Simulation summary

compound, space group, system, functional, remark, result, experimental value
4H-SnS2, "P6_3mc, #186", -, r²SCAN+D3(BJ), without LO-TO splitting, highest Γ-point phonon frequency 363 cm⁻¹, "SnS2 (P-3m1): highest zone-centre phonon = 339 cm⁻¹ (single crystal, room-temperature far-infrared reflectivity)"
ZrCdCu, "P-6m2, #187", -, MS-PBEl, -, volume 17.9 Å³ per atom, -
LiAg2La3O6, C2/m, -, AM05, doubtful: it includes the strain energy of another functional's geometry, heat of formation -2.46 eV/atom, -
Ti4WNi3, "P4/mmm, #123", -, DFT (PBEsol), -, volume 13.7 Å³ per atom, -
hexagonal-diamond Ge, P63/mmc, -2% uniaxial strain along [1-100], DFT (PBEsol), -, strain energy Es 3.749 meV/atom; uniaxial tensile stress (negative in compression) -2.583 GPa, -
VMoNbC3, Imm2, -, PET-OMat-S (machine-learned potential), -, bulk modulus 291 GPa, -
Y2ZrZn3, "C2/m, #12", -, HSE06 hybrid DFT, -, N(E) within ~0.4 eV of EF 0.669 states/eV per atom, -
Ca4AsSbO, "I4mm, #107", -, DFT-LDA, -, calculated band-gap energy 0.94 eV, -
Sc2TeS, "R3m, #160", -2% biaxial strain in the (11-20) plane, r2SCAN meta-GGA, -, lowest zone-center optical phonon frequency (negative if imaginary) 147.5 cm⁻¹, -
ZnTe, "F-43m, #216", +1.6% uniaxial strain along [111], r2SCAN meta-GGA, -, strain energy Es 1.861 meV/atom; uniaxial tensile stress (negative in compression) 1.306 GPa, -
Sr4HfPbO8, "P2/m, #10", -, mBJ, doubtful, hole conductivity effective mass (directional harmonic mean) 7.833 m0, -
CH4, "I-43m, #217", -, rVV10, doubtful: two programs disagree under rVV10, lowest zone-center optical phonon frequency (negative if imaginary) 168.4 cm⁻¹, -
ZnHgTe2, "P3m1, #156", -1.5% biaxial strain in the (11-20) plane, r2SCAN meta-GGA, -, lowest zone-center optical phonon frequency (negative if imaginary) 15.19 cm⁻¹, -
In2GaAl3P6, "P31m, #157", -, DFT (PBEsol), -, mean electronic dielectric constant ε∞ 9.428; directionally averaged long-wavelength refractive index 3.071, -
Sc4Ga2CN, "P-3m1, #164", -, DFT (PBEsol), without LO-TO splitting, highest Γ-point phonon frequency 567 cm⁻¹, -
Cs2AuAs, "Cmcm, #63", -1.5% biaxial strain in the (001) plane, r2SCAN meta-GGA, -, a 10.97 Å; lattice parameter b 7.701 Å; c lattice constant 6.910 Å; calculated density 6.119 g/cm³; mean NN distance 3.080 Å; shortest Au nearest-neighbour distance 2.499 Å, -
Sb2Ga2S5Se, "C2, #5", -, DFT (PBEsol), -, hole conductivity effective mass (directional harmonic mean) 0.688 m0; polycrystalline shear modulus in the Voigt-Reuss-Hill approximation 14.30 GPa; Hill-averaged Young's modulus 37.55 GPa; Poisson's ratio νH in the Hill approximation 0.313; longitudinal sound speed in the polycrystalline material 3.519 km s⁻¹, -
LiBC4N4, "P-43m, #215", -, B3LYP, -, volume 16.8 Å³ per atom, -
Zn2GeO4, Cmmm, -, DFT (PBEsol), -, volume 10.5 Å³ per atom, Zn2GeO4 (R-3): volume = 13.41 Å³/atom (diffraction)
PtS, P42/mmc, -2.4% biaxial strain in the (110) plane, DFT (PBEsol), without LO-TO splitting, highest Γ-point phonon frequency 491 cm⁻¹, -
In3AlP2As2, "Amm2, #38", +1.5% uniaxial strain along [001], PET-OMAD-S (machine-learned potential), -, volume 25.5 Å³ per atom, -
CdS, "P4_2/mnm, #136", -2.4% uniaxial strain along [110], r2SCAN meta-GGA, -, volume 26.4 Å³ per atom, unstrained CdS (F-43m): volume = 24.81 Å³/atom (diffraction)
In5GaN6, "C222, #21", -, DFT (PBEsol), -, bulk modulus 143 GPa, -
ZrTaSi, "I4/mmm, #139", -, HSE06 hybrid DFT, -, calculated band-gap energy 0.00 eV, -
CdCo2P2, "I4/mmm, #139", -0.75% biaxial strain in the (100) plane, r2SCAN meta-GGA, -, lowest zone-center optical phonon frequency (negative if imaginary) 116.8 cm⁻¹, -
AuAlI4, I-4, -, HSE06 hybrid DFT, -, single-crystal elastic constant C13 5.64 GPa; single-crystal elastic constant C33 13.68 GPa; single-crystal elastic constant C44 7.02 GPa; Poisson's ratio νH in the Hill approximation 0.203; longitudinal sound speed in the polycrystalline material 1.549 km s⁻¹; S-wave velocity of the polycrystalline material 0.945 km s⁻¹, -
bcc V, -, started as R-3m, DFT (PBEsol), -, single-crystal elastic constant C44 20.53 GPa; E − E_bcc 0.95 meV/atom; Poisson's ratio νH in the Hill approximation 0.416; longitudinal sound speed in the polycrystalline material 6.123 km s⁻¹; S-wave velocity of the polycrystalline material 2.320 km s⁻¹; Debye temperature from elastic constants 333.6 K, "C44 = 43 GPa (single crystal, 300 K), Poisson's ratio = 0.365 (bcc), longitudinal speed of sound = 6.017 km/s (polycrystal, ultrasonic), transverse speed of sound = 2774 m/s (293 K), Debye temperature = 380 K (compiled low-temperature limit)"
MoIr3Al2, "P4/mmm, #123", -, PBEsol+DMFT, -, maximum dynamically screened moment of a d shell in the paramagnetic state 0.158 μ_B; largest instantaneous d-shell magnetic moment 1.776 μ_B; mass enhancement factor 1.080, -
GaAlSb2, "P2/m, #10", -, PBEsol+D4, -, heat of formation 0.05 eV/atom, -
Ag2ZnSiSe4, Pmn21, -, r2SCAN meta-GGA, -, heat of formation -0.45 eV/atom, -
TaRh2Al3, "P4/mmm, #123", -, DFT (PBEsol), without LO-TO splitting, highest Γ-point phonon frequency 396 cm⁻¹, -
Sr4SbBiO, "I4mm, #107", -, PET-MAD-S 1.6 (machine-learned potential), -, polycrystalline shear modulus in the Voigt-Reuss-Hill approximation 27.34 GPa; Hill-averaged Young's modulus 65.69 GPa; single-crystal elastic constant C11 84.13 GPa; single-crystal elastic constant C12 19.15 GPa; single-crystal elastic constant C13 18.21 GPa; single-crystal elastic constant C33 56.37 GPa, -